Calculations on Sn2Si3CGe4 in Cm with r²SCAN yield an average volume per atom of 21 Å³/atom.
Calculations on ordered Sc0.75In0.25N in R-3m with GGA-PBEsol yield an average volume per atom of 12 Å³/atom.
Measurements on PbTe (Fm-3m) find a volume of 33.73 Å³/atom (diffraction). With GGA-PBE, we obtain for rock-salt PbTe in Fm-3m an average volume per atom of 35 Å³/atom.
Calculations on ordered Sn0.25Ge0.5Si0.25O2 in Pmmm with SevenNet-l3i5 (machine-learned potential) yield an average volume per atom of 10 Å³/atom.
Calculations on Rb2Pd3Se4 in Fddd with GGA-PBEsol yield an average volume per atom of 26 Å³/atom.
In experiments on ZnTe (F-43m), the volume is 28.08 Å³/atom (diffraction). Calculations on ZnTe in F-43m with GGA-PBE yield an average volume per atom of 29 Å³/atom.
With GGA-PBEsol, we obtain for Cu4Zr3Pd in Im-3m an average volume per atom of 16 Å³/atom.
Calculations on ordered InAl0.5Ga0.5O3 in R3 with rSCAN yield an average volume per atom of 11 Å³/atom.
Measurements on Rb2Pt3S4 (Fmmm) find a volume of 25.59 Å³/atom (diffraction). Calculations on Rb2Pt3S4 in Fmmm with PET-OMat-S (machine-learned potential) yield an average volume per atom of 27 Å³/atom.
In experiments on CdBi2O6 (P321), the volume is 13.93 Å³/atom (diffraction). With r²SCAN, we obtain for CdBi2O6 in Pmn2_1 an average volume per atom of 14 Å³/atom.
Experimentally, C (Fd-3m) has a volume of 5.67 Å³/atom (293 K, diffraction). Calculations on C in R-3m with DFT-LDA yield an average volume per atom of 9 Å³/atom.
Calculations on La4Ag8MgIn3 in Pm-3m with PET-MAD-S 1.6 (machine-learned potential) yield an average volume per atom of 23 Å³/atom.
Measurements on LiNbO2 (P63/mmc) find a volume of 9.66 Å³/atom (diffraction). Calculations on lithium niobite (LiNbO2) with SevenNet-l3i5 (machine-learned potential) yield an average volume per atom of 10 Å³/atom.
Calculations on LiFeP in P4/nmm with GGA-PBE yield an average volume per atom of 13 Å³/atom.
In the lab, WS2 (R3m) shows a volume of 17.74 Å³/atom (diffraction). With r2SCAN+D3(BJ), we obtain for 3R-WS2 an average volume per atom of 18 Å³/atom.
With MACE-MPA-0+D3(BJ) (machine-learned potential), we obtain for YScTaNbO8 in P2 an average volume per atom of 12 Å³/atom.